Simulation summary

| Formula | Symmetry | Theory | Remark | Top optical phonon [cm⁻¹] | measured |
|---|---|---|---|---|---|
| GeO<sub>2</sub> | Pna2<sub>1</sub> | r2SCAN | without LO-TO splitting | 951 | GeO2 (rutile, P42/mnm): highest zone-centre phonon 870 cm⁻¹ (single crystal, nonpolarized backscattering Raman) |